{"formula": "MnCoGa intermetallic", "sg": "#156", "xc": "r2SCAN", "remark": "the magnetic order is undecided", "net spin moment [μB/atom]": 0.35}
{"formula": "AgSbTe", "sg": "C2/m", "xc": "r2SCAN+rVV10", "volume [Å³/atom]": 28.0}
{"formula": "Sc₄PdZn₃ intermetallic", "sg": "#229", "xc": "r2SCAN", "enthalpy of formation [eV atom⁻¹]": -0.54}
{"formula": "Mn₂FeGe₃ (manganese iron germanide)", "sg": "#65", "xc": "r2SCAN", "net spin moment [μB/atom]": 1.03}
{"formula": "Sr₂CdAs₂ (strontium cadmium arsenide)", "sg": "#36", "xc": "r2SCAN+rVV10", "theoretical minimum vertical gap between the valence and conduction bands [eV]": 0.98}
{"formula": "BaAl₂H₈ (barium aluminum hydride)", "sg": "#166", "xc": "r2SCAN", "remark": "the crystal is unstable", "decomposition energy per H₂ released [eV per molecule]": -0.10}
{"formula": "Ba3V2O7", "sg": "I4/mmm", "xc": "r2SCAN+U", "highest magnetic moment on any atom [μ_B]": 0.76, "saturation magnetisation μ_0M_s [T]": 0.00, "energy gain of the FM state over the most stable alternative spin configuration [meV per magnetic atom]": -51}
{"formula": "MgCrO4", "sg": "C2/m", "xc": "r2SCAN", "volume [Å³/atom]": 12.3, "expt.": "volume 12.47 Å³/atom (diffraction)"}
{"formula": "α-MoSi2", "sg": "I4/mmm", "xc": "r2SCAN", "volume [Å³/atom]": 13.4, "expt.": "volume 13.42 Å³/atom (diffraction)"}
{"formula": "Cu₂NiSiO₅", "sg": "#12", "xc": "r2SCAN+U", "shear modulus G [GPa]": 50, "elastic modulus [GPa]": 132}
{"formula": "Ba₂ZnSi₂O₇", "sg": "#113", "xc": "G0W0 from r2SCAN", "theoretical difference between the direct and fundamental G0W0 band gaps without excitonic effects [eV]": 0.36}
{"formula": "Mn₃Fe₅ intermetallic", "sg": "#65", "case": "(111) surface plane", "xc": "r2SCAN", "surface energy per unit area [J/m²]": 2.28}
{"formula": "scheelite-type HfGeO₄(001) surface", "xc": "r2SCAN+rVV10", "surface energy per unit area [J/m²]": 1.44}
{"formula": "ScAsTe", "sg": "Pnma", "xc": "r2SCAN+rVV10", "volume [Å³/atom]": 22.2}
{"formula": "Sr₂TeF₂", "sg": "#139", "xc": "r2SCAN+rVV10", "volume [Å³/atom]": 22.4}
{"formula": "Sc₁₂Co₆Ga intermetallic", "sg": "#204", "xc": "PBEsol+DMFT at 600 K with a fixed double counting, paramagnetic", "paramagnetic DMFT band gap [eV]": 0.0, "m*/m_band (DMFT)": 1.13, "Sommerfeld parameter γ per f.u. in dynamical mean-field theory (DMFT) [mJ/(mol K²)]": 44.9, "max. local √⟨m_z²⟩ (DMFT) [μ_B]": 1.40, "maximum persistent local moment μ_loc (one Cartesian component, paramagnetic DMFT) [μ_B]": 0.12}